Computed values

With DFT-LDA, we obtain for AuInO2 (R-3m) a mean atomic volume of 14 Å^3/atom.
Calculations on Pt2Cu3Au3 (P2/m) (P2/m order with 67% unlike pairs) with r2SCAN meta-GGA yield a mean atomic volume of 15 Å^3/atom.
With optB88-vdW, we obtain for LaFeGe3 (I4mm) a mean atomic volume of 19 Å^3/atom. In the lab, it shows a volume of 19.01 Å³/atom (295 K, diffraction).
With r2SCAN meta-GGA, we obtain for Pd7Al3 (C2/m) (-2.4% isotropic strain within the (010) plane) a mean atomic volume of 14 Å^3/atom.